Calculations on triclinic InGaMgSe₂STe (No. 1) with HSE yield an average electron effective mass of 0.20 mₑ.

With r²SCAN-L, we obtain for MoAl5 (P321) (remark: doubtful: it includes the strain energy of another functional's geometry) a formation energy from the elements of -0.26 eV per atom.

Calculations on full-Heusler SnCo₂Mn with HSE yield a magnetic moment of 1.52 μB/atom. Experimentally, SnCo2Mn (Fm-3m) has a saturation moment per atom of 1.27 μB.

With GGA-PBEsol, we obtain for hexagonal Nb₅Ge (No. 189) a formation energy from the elements of 0.06 eV per atom.

Calculations on tetragonal Cu₃AsS₄ (No. 121) (under biaxial strain of +2.4% in the (100) plane) with HSE (remark: doubtful) yield a calculated E_g (direct) of 0.761 eV. Measurements on unstrained Cu3AsS4 (I-42m) find a band gap of 1.2 eV.

With r²SCAN+D3(BJ), we obtain for orthorhombic SeO₂ (No. 19) (under 2 GPa) a cell volume per atom of 13.4 Å³/atom. As measured, SeO2 (P42/mbc) at ambient pressure has a volume of 14.65 Å³/atom (173 K, diffraction).

Calculations on triclinic GaHgCl₄ (No. 2) (under 4 GPa) with r²SCAN+D3(BJ) yield a cell volume per atom of 22.7 Å³/atom.

With r²SCAN, we obtain for rhombohedral Mg₂CaAs₂O₈ (No. 148) a cell volume per atom of 11.6 Å³/atom.

Calculations on orthorhombic Ga₄Ca₂Ba (No. 71) with SevenNet-0 (machine-learned potential) yield a bulk modulus K of 33 GPa.

With HSE, we obtain for orthorhombic AlTlO₂ (No. 46) a calculated E_g (direct) of 3.818 eV.

Calculations on tetragonal GaIr₂Fe₄Si (No. 115) with GGA-PBEsol yield a lowest q = 0 optical phonon frequency ν_opt (minus sign if imaginary) of 77.68 cm⁻¹.

With HSE06+D3, we obtain for fcc Ar (under 4 GPa) a cell volume per atom of 27.2 Å³/atom.

Calculations on C6H8N2O2 (P21/c) with SOGGA yield a calculated E_g (direct) of 2.385 eV.

Calculations on Pd5Cu3 (P4/mmm) with GGA-PBEsol yield a near-Fermi-level density of states (DOS, window half-width ≈ 0.2 eV) of 1.107 states/eV per atom.

Calculations on rhombohedral YOCl with r²SCAN+D3(BJ) yield an average electron effective mass of 1.26 mₑ.

Calculations on tetragonal Pb₄GeTe₅ (No. 79) with GGA-PBEsol yield a cell volume per atom of 32.0 Å³/atom.

Calculations on zinc-blende CdS (No. 216) with mBEEF yield a ΔE relative to P3m1 of 0.38 meV/atom.

With GGA-PBEsol, we obtain for monoclinic AgLuSSe (No. 12) a mean bond length between the Ag site and its 5 nearest neighbours of 2.662 Å.

Calculations on rhombohedral CuAg₃Br₈ (No. 166) with r²SCAN yield a cell volume per atom of 25.5 Å³/atom.

With r²SCAN, we obtain for Ga2PSb (P3m1) (P3m1 order with 50% unlike pairs) a cell volume per atom of 24.4 Å³/atom.

Calculations on rhombohedral AgCo₂Sb₄ (No. 166) with OFR2 yield a near-Fermi-level density of states (DOS, window half-width ≈ 0.2 eV) of 0.454 states/eV per atom.

Calculations on monoclinic Gd₂O₃ (No. 12) with r²SCAN yield a magnetic moment of 2.80 μB/atom.

With MACE-MPA-0 (machine-learned potential), we obtain for Mn5Ni6Si (Immm) (remark: without LO-TO splitting) a highest optical phonon frequency at Γ of 308 cm⁻¹.

With PET-MAD-S 1.6 (machine-learned potential), we obtain for monoclinic SnAgAu₄ (No. 12) a lowest q = 0 optical phonon frequency ν_opt (minus sign if imaginary) of 44.83 cm⁻¹.